Sn2TaS6 [No. 148], strained +2.25% in shear between [11-20] and [0001] by HSE12s -> density of states within about 0.2 eV of the Fermi energy 0.194 states/eV per atom
SnIn2Cl4 [No. 12] by GGA-PBEsol (remark: doubtful) -> average high-frequency dielectric constant 4.639, long-wavelength index of refraction (isotropic average) 2.154
Al5AgNi2Co2 [No. 10], 2 GPa by r²SCAN -> largest Al–ligand distance in the first coordination shell 3.098 Å, dilatation ΔV/V -1.170 %
TiZrGe [No. 189], 10 GPa by vdW-DF2 -> density of states within about 0.2 eV of the Fermi energy 0.688 states/eV per atom
Cs2RbCrF6 [Fm-3m] by HSEsol -> average volume per atom 18.8 Å³/atom
InIr7 [No. 225] by r²SCAN (remark: doubtful) -> density of states within about 0.2 eV of the Fermi energy 0.709 states/eV per atom
keatite (SiO2) [P43212], -3% uniaxial strain along [110] by HSE06 -> theoretical band gap E_g 7.50 eV [experiment: unstrained SiO2 (quartz, P3121): band gap = 9.0 eV (approximate)]
cubic perovskite SrSiO3, -0.5% (001) biaxial strain by GGA-PBEsol (remark: doubtful) -> harmonic mean of the directional hole effective masses 0.857 mₑ
SnTi3 [No. 221] by MS2 -> density of states within about 0.2 eV of the Fermi energy 1.276 states/eV per atom
TaBiO4 [No. 36] by HSE06 -> theoretical lowest direct bandgap 4.286 eV [experiment: TaBiO4 (P-1): band gap = 3.06 eV (powder, UV-vis diffuse reflectance)]
Bi3KCs [No. 69] by HSE06 -> theoretical band gap E_g 0.00 eV
Zn2Co2AgAu2 [No. 12] by r²SCAN -> average volume per atom 14.6 Å³/atom